Calculated properties

## K2Mo2O7 in P-1
HSE06+D3 results
computed electronic band gap: 5.0 eV

## La3CuGeSe7 in P63
optB88-vdW results
computed electronic band gap: 1.1 eV
experiment: band gap = 2.0 eV (hexagonal, approximate value)

## HgIn2Te4 in I-42m, lattice parameters and atomic positions from r2SCAN+rVV10
G0W0 from r2SCAN, plus r2SCAN's shift by spin-orbit coupling results
computed electronic band gap: 1.1 eV
experiment: band gap = 0.9 eV (defect stannite, single crystal, 300 K, direct, E perpendicular to c, electroreflectance)

## Na2Ti3O7 in P21/m
r2SCANh results
computed electronic band gap: 4.5 eV
experiment: optical gap = 3.7 eV (pristine, undoped, UV-vis diffuse reflectance)

## KI in Fm-3m
AM05 results
computed electronic band gap: 3.9 eV
experiment: band gap = 6.0 eV (rocksalt)

## Pb7O4(BO3)Br3 in C2/c, at the r²SCAN equilibrium geometry
HISS results
computed electronic band gap: 3.2 eV

## NaH in Fm-3m
HSE06+D3 results
computed electronic band gap: 5.0 eV

## Rb2CuVS4 in Fddd, lattice parameters and atomic positions from r2SCAN+rVV10
HSE06 with spin-orbit coupling results
computed electronic band gap: 2.3 eV

## In(OH)3 in R-3, at the r²SCAN equilibrium geometry
HISS results
computed electronic band gap: 5.6 eV
experiment: In(OH)3 (Im-3): band gap = 5.17 eV

## defect chalcopyrite ZnGa2S4, at the r²SCAN equilibrium geometry
LC-ωPBE results
computed electronic band gap: 8.5 eV

## rock-salt RbCl, lattice parameters and atomic positions from r2SCAN+rVV10
PBE0 results
computed electronic band gap: 7.1 eV
experiment: band gap = 8.29 eV

## BiO(IO3) in Pca21, on the r2SCAN+rVV10 structure
HSE results
computed electronic band gap: 3.5 eV
experiment: optical gap = 3.27 eV (indirect, hydrothermal photocatalyst powder, UV-vis diffuse reflectance Tauc)

## orthorhombic AgNbO3 in Pbcm, at the r²SCAN equilibrium geometry
HSE results
computed electronic band gap: 3.2 eV
experiment: optical gap = 2.8 eV (roughly, at an unstated temperature, by optical absorption, on a polycrystal)

## orthorhombic LaInO3, at the r²SCAN equilibrium geometry
G0W0 from r2SCAN, plus r2SCAN's shift by spin-orbit coupling results
computed electronic band gap: 4.7 eV

## Li2SO4·H2O in P21
r2SCAN0 results
computed electronic band gap: 8.9 eV

## α-AgGaO2 in R-3m
GGA-PBEsol results
computed electronic band gap: 0.6 eV
experiment: band gap = 2.5 eV (3-layer polytype, powder, diffuse reflectance)